[HSE] indium chromium fluoride In3CrF6 in R-3: calculated minimum vertical gap between the valence and conduction bands = 2.13 eV
[HSE] GSO (Gd2O5Si): calculated minimum vertical gap between the valence and conduction bands = 6.60 eV; vs experiment: band gap 5.95 eV
[HSE] F2HgITl in P2_1/m: calculated minimum vertical gap between the valence and conduction bands = 2.61 eV, calculated band gap with SOC = 2.09 eV, calculated smallest same-k valence-to-conduction gap with SOC = 2.38 eV
[HSE] copper platinum sulfide CuPtS4 in C2/c: calculated minimum vertical gap between the valence and conduction bands = 0.96 eV
[HSE] mercury cadmium fluoride HgCd2F6 in P4_2/mnm: calculated minimum vertical gap between the valence and conduction bands = 3.77 eV, calculated band gap with SOC = 3.67 eV, calculated smallest same-k valence-to-conduction gap with SOC = 3.67 eV
[r2SCAN+rVV10] LiClO2 in P42/ncm: calculated minimum vertical gap between the valence and conduction bands = 2.95 eV
[HSE] Ni2O10P3 in P2_1/m: calculated minimum vertical gap between the valence and conduction bands = 1.21 eV
[HSE] sodium radium arsenide Na3RaAs2 in Immm: calculated minimum vertical gap between the valence and conduction bands = 1.35 eV, calculated band gap with SOC = 1.25 eV, calculated smallest same-k valence-to-conduction gap with SOC = 1.25 eV
[HSE] Li3ScSe3 in R-3: calculated minimum vertical gap between the valence and conduction bands = 3.24 eV, calculated band gap with SOC = 2.79 eV
[HSE] TaNbRh2Sn2 in Pm: calculated minimum vertical gap between the valence and conduction bands = 1.49 eV, calculated band gap with SOC = 1.43 eV, calculated smallest same-k valence-to-conduction gap with SOC = 1.45 eV
[HSE] potassium sodium osmium oxide KNaOsO4 in I-4: calculated minimum vertical gap between the valence and conduction bands = 2.78 eV, calculated band gap with SOC = 2.54 eV, calculated smallest same-k valence-to-conduction gap with SOC = 2.71 eV
[r2SCAN+rVV10] C15H9BrN2O in P-1: calculated minimum vertical gap between the valence and conduction bands = 2.30 eV
[HSE] rubidium plutonium bromide Rb3PuBr7 in Cm: calculated minimum vertical gap between the valence and conduction bands = 1.77 eV
[HSE] CaN2I2 in C2/m: calculated minimum vertical gap between the valence and conduction bands = 5.57 eV, calculated band gap with SOC = 4.53 eV, calculated smallest same-k valence-to-conduction gap with SOC = 5.27 eV
[r²SCAN] AgF6KSe in P312: calculated minimum vertical gap between the valence and conduction bands = 4.11 eV
[HSE] CaFeNiO9P2 in Pnma: calculated minimum vertical gap between the valence and conduction bands = 1.81 eV